- beta-H2NiO2, free-standing 2D crystal, 2-layer-thick film: DFT (LDA) conduction band minimum below the vacuum level 1.2 eV
- InSb3Se3Te3 (space group Pm, No. 6), free-standing 2D crystal, 2-layer-thick film: PBE+D3(BJ) (remark: doubtful) conduction band minimum below the vacuum level 5.0 eV
- CsKPb2Br6 (space group Amm2, No. 38): PBE+D3(BJ) (remark: doubtful: it includes the strain energy of another functional's geometry) mixing energy relative to CsPbBr3 and KPbBr3 in the Amm2 structure 3.965 meV per atom
- AlIn5As6 (space group Cm, No. 8), (010) slab, thickness t = 19.1 Å: RPBE conduction band minimum below the vacuum level 4.1 eV
- Ni2Cu3 (space group I4/mmm), (110) surface, 5.3 Å film: DFT-r2SCAN D(E) averaged from about 0.2 eV below to about 0.2 eV above EF 0.814 states/eV per atom, spin polarization ratio near the Fermi energy -61.40 %, largest atomic spin magnetic moment 0.512 μ_B
- 1T-TaS2 (space group P-3m1), sheet, 1 layer: r2SCAN+D3(BJ) formation energy from the elements -1.1 eV per atom
- TiSi (space group Cmmm, No. 65), Ge on the Si site (Ge_{Si}), doped with 12.5% germanium: DFT-PBE D(E) averaged from about 0.4 eV below to about 0.4 eV above EF 0.629 states/eV per atom
- ZrNF (space group P21/c, No. 14), (001) slab, thickness t = 10.6 Å: DFT-PBEsol conduction band minimum below the vacuum level 1.5 eV
- ZrNiSi2 (space group Pmn21, No. 31), (100) slab, thickness t = 5.8 Å: DFT-PBEsol average nearest-neighbour interatomic distance 2.428 Å, film thickness (nucleus to nucleus) 4.119 Å, closest atom–atom distance 2.280 Å
- BN (space group F-43m): DFT-PBE formation energy from the elements -1.2 eV per atom [experiment: formation enthalpy = -266.9 kJ/mol (powder, 298.15 K, fluorine bomb calorimetry)]
- TiVO4 (space group Pc): DFT-r2SCAN net magnetization 0.2 μB per atom
- NbP (space group I41md): DFT-PBEsol unit-cell edge length a 3.319 Å, length of lattice vector c 11.28 Å, mass per unit volume 6.623 g/cm3, average nearest-neighbour interatomic distance 2.517 Å, avg. distance from P to its 6 NNs 2.521 Å [experiment: a = 3.325, c = 11.38 Å (NbP type, room-temperature phase), density = 6.5 g/cm³ (tetragonal, 298 K)]